First-principles data

According to DFT-HSE06, AlVO4 (F-43m) (+1% biaxial strain in the (001) plane) has a calculated band gap of 5.01 eV.
According to BEEF-vdW, Ag2 Cd1 Hf1 Se2 Te2 (Fmm2) has a calculated band gap of 0.64 eV.
At the RS-DDH level, Be3 Mg1 Se1 Te3 (R3m) (-1.6% uniaxial strain along [0001]) shows a calculated band gap of 2.52 eV.
At the ωB97X level, ordered Zn2Sn0.5Si0.5O4 (I-4) shows a calculated band gap of 8.56 eV.
According to DFT-HSE06, Ru3 Ti4 W1 (I4/mmm) has a calculated band gap of 0.00 eV.
At the HSE06+D3(BJ) level, As1 Br2 Cd2 Sb1 (Pm) shows a calculated band gap of 0.96 eV.
At the BEEF-vdW level, Rh1 Sn2 (I4/mcm) shows a calculated band gap of 0.00 eV. In experiments on Rh1 Sn2 (I4/mcm), the band gap is 0 eV (C16, a metal, no gap).
At the DFT-r2SCAN level, magnesium antimonate (C2/m) shows a calculated band gap of 2.10 eV. Experimentally, MgSb2O6 (P42/mnm) has a band gap of 4.05 eV (powder, UV-vis diffuse reflectance).
According to DD-RSH-CAM+SOC, As1 Li2 O8 P1 Sr2 (Amm2) has a calculated band gap of 8.26 eV.
According to DFT-r2SCAN, Sc2InAl3N6 (Pm) has a calculated band gap of 1.86 eV.
At the DFT-HSE06 level, Al1 La1 Si1 (P63/mmc) shows a calculated band gap of 0.00 eV.
At the CAM-B3LYP level, HfSnS4 (P-3m1) (+1.5% biaxial strain in the (0001) plane, other dimensions held) shows a calculated band gap of 4.79 eV.
At the LAK level, P1 Sc2 Sn1 (Cmcm) (on the lattice of Sc2GaP) shows a calculated band gap of 0.00 eV.
At the DFT-HSE06 level, Ge3 Pb3 S2 Se2 Te2 (Cm) shows a calculated band gap of 1.18 eV.
At the DFT-HSE06 level, B1 In1 N2 (P-4m2) (at 1.5 GPa) shows a calculated band gap of 2.02 eV.
According to DFT-r2SCAN, ordered RbKSe0.5S0.5 (Pmn21) (-1% biaxial strain in the (010) plane) has a calculated band gap of 2.69 eV.